- KLiZn3O4 (Cm): r²SCAN formation enthalpy -1.72 eV atom⁻¹
- Co2Ga2Se5 (P-3m1): rVV10+SOC total magnetic moment per atom 0.22 μ_B/atom
- HfZrVS6 (Cm), AFM, alternating (001) planes: rVV10 density 4.433 g/cm³, average distance from each atom to its closest neighbor 2.478 Å
- LaGdH2I4 (C2/m): rVV10 average Gd-site bond length (3 nearest neighbors) 2.344 Å
- Mg3TeSe2 (Immm): SevenNet-l3i5 (machine-learned potential) formation enthalpy -1.06 eV atom⁻¹
- CoAg2Cu (P4/mmm): BEEF-vdW total magnetic moment per atom 0.44 μ_B/atom
- SbGa3Se4Te2 (Cm): LDA calculated VBM–CBM gap 0.59 eV
- MnCu5As (P4/mmm), at 5 GPa: PBEsol total magnetic moment per atom 0.56 μ_B/atom
- SrSn2NiF8 (P2/m): PBEsol (remark: without LO-TO splitting) highest-frequency Γ mode without LO–TO splitting 416 cm^-1
- CdHg2ZnTe4 (I-4), -1.6% biaxial strain in the (001) plane: HSE06 calculated min. direct gap 0.801 eV, E(ε) − E(0) 2.755 meV per atom, direction-averaged in-plane stress σip (positive for tension) -0.790 GPa
- LiMgLa2Ru2Si4 (C222): SevenNet-l3i5 (machine-learned potential) volume 18.3 Å³/atom
- YMn3In9 (C2/m): HSE06 (remark: doubtful: it includes the strain energy of another functional's geometry) formation enthalpy 0.00 eV atom⁻¹
- LaAlS3 (R-3c): PBEsol hole effective mass (harmonic mean over directions) 0.454 m0
- ordered MnRu2Si0.5Ge0.5 (P4/mmm): r²SCAN polycrystalline transverse sound velocity 3.707 km s⁻¹, Debye characteristic temperature from elastic data 522.5 K
- Ti6CrSb2 (Amm2), at 12 gigapascals: PBEsol cell parameter a 3.242 Å, unit-cell parameter b 12.33 Å, unit cell dimension c 7.118 Å, density 6.801 g/cm³, average distance from each atom to its closest neighbor 2.579 Å, shortest Cr–neighbor distance in the first coordination shell 2.376 Å
- Fe13Ni (Amm2): r²SCAN (remark: doubtful: it relaxed to a cell whose proportions differ from the given one's by over 8%) formation enthalpy 0.10 eV atom⁻¹
- ordered Hf0.75Ti0.25O2 (R-3m), at 12 gigapascals: PBEsol electron band mass 2.05 m0
- Pb2CoTeO6 (R-3), [0001] axis strained uniaxially by +2.4%: PET-OMat-S (machine-learned potential) volume 13.5 Å³/atom [lab value: unstrained Pb2CoTeO6 (Fm-3m): volume = 12.82 Å³/atom (diffraction)]
- Cd3SnSeTe3 (R3m): LDA calculated VBM–CBM gap 0.00 eV
- stannite-type Cu2HgSnS4, [100] axis strained uniaxially by -1.5%: HSE06 calculated min. direct gap 0.772 eV [lab value: unstrained Cu2HgSnS4 (I-42m): band gap = 0.9 eV (powder, diffuse reflectance)]
- PuTl3 (Pm-3m), +4.5% biaxial strain in the (111) plane: TM total magnetic moment per atom 0.00 μ_B/atom
- Ru6CoNi3 (P4mm), -1.2% equibiaxial strain in (001): SOGGA (remark: doubtful) maximum local spin moment 0.755 μB
- Mo3RhPt2 (P3m1): HSE06 formation enthalpy 0.05 eV atom⁻¹
- ordered RuSi0.75Ge0.25 (R3): MACE-MPA-0 (machine-learned potential) (remark: without LO-TO splitting) highest-frequency Γ mode without LO–TO splitting 416 cm^-1